Computed values

orthorhombic MnPd5 [Amm2], uniaxial strain ∥ [100]: +1.5% / HSE06 (remark: doubtful: the result may have an error that comes from the set-up or the analysis) / largest spin moment on one atom: 4.481 μB
tetragonal LaFeO3 (lanthanum orthoferrite) [P4mm] / PBEsol+SOC / largest spin moment on one atom: 3.576 μB / largest orbital moment on one atom, in size: 0.030 μB [measured: LaFeO3 (orthorhombic perovskite, Pnma): ordered moment 4.6 μB (for Fe)]
Ca3NiMnO6 [R-3c] / PBEsol (remark: not the ground state) / largest spin moment on one atom: 2.574 μB [measured: ordered moment 2.2 μB (for Mn, neutron powder diffraction)]
orthorhombic VBr2Cl [Ama2] / r2SCAN+rVV10 / largest spin moment on one atom: 1.857 μB
monoclinic MoF5 (molybdenum pentafluoride) [C2/m] / LDA / largest spin moment on one atom: 0.728 μB
pyrochlore Y2Mo2O7, (001) biaxial strain, ε = -1% / HSE06 / largest spin moment on one atom: 1.796 μB
hexagonal HoCo3B2 [P6/mmm] / HISS / largest spin moment on one atom: 3.724 μB [measured: HoCo3B2 (phase not stated): ordered moment 5.08 μB (for Ho, 4.5 K, neutron diffraction)]
orthorhombic ErSeI [Pmmn], (001) biaxial strain, ε = +1% / HSE06+D3(BJ) (remark: not the ground state) / largest spin moment on one atom: 2.999 μB